Calculated properties

- chalcopyrite lithium indium telluride: r²SCAN+rVV10 magnetic moment 0.00 μ_B/atom
- RbCuU2V2O12 [P21/c]: r²SCAN volumetric mass density 4.54 g/cm3, cohesion energy 5.97 eV/atom
- VO2(OH)·H2O [Pc]: r²SCAN+rVV10 volume per atom 8.3 Å³ per atom
- Li2BaGeS4 [I-42m]: r²SCAN enthalpy of formation -1.46 eV/atom
- Li4Ca3Ge2N6 [C2/m]: r²SCAN+U ΔSCF, scaled to measurement est. first 4f-to-5d transition energy of Ce(III) in absorption 1.88 eV
- Ba2BiInS5 [Cmc21]: HSE06 computed smallest direct gap 2.76 eV, computed band gap in the presence of spin-orbit coupling 2.05 eV; vs experiment: optical gap 1.55 eV (powder, 298 K, diffuse reflectance)
- Li60AgNb11O58(O2) [Pm]: r²SCAN enthalpy of formation -2.36 eV/atom
- Ru3Ir2ZnSi4 [P4/mmm], interstitial H: r²SCAN (remark: in a cell of 40 atoms) binding energy for single-H insertion -0.52 eV, relaxation volume Ω_rel of an interstitial hydrogen atom 3.3 Å^3
- Nb2MoCN2 [Amm2]: r²SCAN volume per atom 11.4 Å³ per atom
- Bi5As11O23 [P1]: G0W0 with spin-orbit coupling computed bandgap energy 3.38 eV
- InGaTeO6 [P42nm]: G0W0@r²SCAN bandgap calculated with G0W0 3.27 eV
- Li2SnSe3 [Cmc21]: r²SCAN+rVV10 volume per atom 25.7 Å³ per atom; vs experiment: Li2SnSe3 (Cc): volume 25.08 Å³/atom (173 K, diffraction)
- TaNbS4 [Pm]: r²SCAN+rVV10 max. atomic moment 0.47 μB, spontaneous magnetization 0.00 T, energy gain of the FM state over the most stable alternative spin configuration -34 meV per magnetic atom
- K16PdTi15S40 [P1]: r²SCANh computed band gap in the presence of spin-orbit coupling 1.33 eV, volumetric mass density 2.60 g/cm3, formation energy ΔE_cp relative to the most competing phases 40 meV atom⁻¹
- AgZn2GaTe4 (102) [I-42m]: r²SCAN ionization potential (IP) 5.32 eV
- Li3CuAl2O4F2 [R-3m]: r²SCAN computed bandgap energy 2.95 eV
- LiAl16Te8S16 [Cm], (310) surface: r²SCAN surface energy γ 0.49 J m⁻²
- PbSc4S3 [I4/mmm]: r²SCAN+rVV10 volume per atom 19.8 Å³ per atom
- MgZr4O9 [C2/m]: r²SCAN modulus of rigidity 75 GPa, modulus of elasticity 197 GPa
- La3CTe [Pnma]: PBEsol volumetric mass density 7.05 g/cm3, formation energy ΔE_cp relative to the most competing phases 8 meV atom⁻¹, total density of states (TDOS) at E_F 1.03 per eV per atom
- GeSi [R-3m]: HSE06 computed smallest direct gap 1.19 eV, computed band gap in the presence of spin-orbit coupling 0.85 eV; vs experiment: Si0.5Ge0.5 (alloy, amorphous): optical gap 1.43 eV (film, hydrogenated a-Si,Ge:H, about 50 at.% Ge, magnetron sputtered, Tauc plot)
- LiAlSiTeSe3 [P1]: HSE06 computed smallest direct gap 3.25 eV, computed band gap in the presence of spin-orbit coupling 2.87 eV
- Ba3Lu4O9 [R32]: a search for hops corrected in HSE06 (with a learned potential, which alone relaxed some or all structures) (remark: here with no correction for the supercell's size) HSE06 migration barrier of interstitial Cu along the lowest-energy path 1.19 eV
- KTaWO6 [Cc]: HSE06 magnetic moment 0.00 μ_B/atom
- SrAl2Te4 [P4/nbm]: r²SCAN+rVV10 enthalpy of formation -1.00 eV/atom
- Cu2WO4 [C2/c]: HSE06 computed smallest direct gap 2.95 eV; vs experiment: Cu2WO4 (P1): band gap 1.97 eV (powder, diffuse reflectance)
- WOTe7Cl5 [Pcca]: r²SCAN+rVV10 modulus of rigidity 9 GPa, modulus of elasticity 24 GPa
- In11P8Te4 [P-42m]: r²SCAN+rVV10 volumetric mass density 5.10 g/cm3, formation energy ΔE_cp relative to the most competing phases 37 meV atom⁻¹, cohesion energy 3.27 eV/atom, total density of states (TDOS) at E_F 0.19 per eV per atom
- SrCa2GeS4 [Cm]: r²SCAN volume per atom 24.4 Å³ per atom
- Ga2S3 [P-3c1]: r²SCAN+rVV10, without spin-orbit coupling, over all directions electron band mass 0.44 m0
- SrLa3Al2Ir2O12 [R-3]: r²SCAN enthalpy of formation -2.80 eV/atom
- NiS2O7 [P21/c]: r²SCAN+U B_0 24 GPa